Simulation summary

[PBE+D3(BJ)] WMoTe4 (Pmn21), +0.5% biaxial strain in the (001) plane: volume = 24.6 Å³ per atom
[MACE-MPA-0 (machine-learned potential)] Bi4PO4Cl (No. 12), (001) plane strained biaxially by -2%: volume = 19.7 Å³ per atom
[PBE+U] LaYFe2O6 (No. 26): volume = 12.0 Å³ per atom
[DFT-PBE] η2-AlCu: volume = 14.2 Å³ per atom; vs measured: volume 14.03 Å³/atom (diffraction)
[DFT-PBE] Mn7Pt15Zn6 (P-3m1): volume = 15.0 Å³ per atom
[DFT-PBEsol] HfN (No. 194): volume = 11.4 Å³ per atom; vs measured: HfN (Fm-3m): volume 11.53 Å³/atom (diffraction)
[DFT-PBEsol] GaVS4 (Cmcm): volume = 20.2 Å³ per atom
[DFT-PBE] Se (No. 51): volume = 24.2 Å³ per atom; vs measured: Se (P21/c): volume 30.28 Å³/atom (diffraction)
[DFT-PBE] LaScAl2O6 (Imm2): volume = 10.5 Å³ per atom
[DFT-r2SCAN] cubic CsGeBr3: volume = 33.9 Å³ per atom
[PET-OMAD-S (machine-learned potential)] ordered Sc0.75In0.25N (No. 221): volume = 11.5 Å³ per atom
[DFT-PBEsol] Os (No. 194): volume = 13.8 Å³ per atom; vs measured: volume 13.99 Å³/atom (diffraction)
[DFT-PBEsol] kyanite (Al2SiO5): volume = 9.3 Å³ per atom; vs measured: volume 9.13 Å³/atom (diffraction)
[SevenNet-0 (machine-learned potential)] LiScZn4Ge4 (P4mm): volume = 18.3 Å³ per atom
[MACE-MPA-0 (machine-learned potential)] ZrCr2MoN4 (P-3m1), P3m1 order with 25% unlike pairs: volume = 9.8 Å³ per atom
[GFN1-xTB (tight binding)] BAl3As4 (No. 38), (100) plane strained biaxially by +1.5%: volume = 19.8 Å³ per atom